Simulation summary

- B3 aluminium arsenide, (110) plane strained biaxially by -3%: GFN1-xTB (tight binding) volume 21.0 Å³ per atom [measured: unstrained AlAs (F-43m): volume = 22.67 Å³/atom (diffraction)]
- RhBi₂ (P2₁/c, No. 14), (001) plane strained biaxially by -1.5%: DFT-PBEsol volume 23.8 Å³ per atom [measured: unstrained RhBi2 (P21/c): volume = 24.14 Å³/atom (diffraction)]
- In4Se3S (P3m1), -2% biaxial strain in the (0001) plane: DFT (LDA) volume 26.8 Å³ per atom
- Sr3HfTi2O9 (Cmmm), -2% biaxial strain in the (001) plane: DFT-PBEsol volume 12.1 Å³ per atom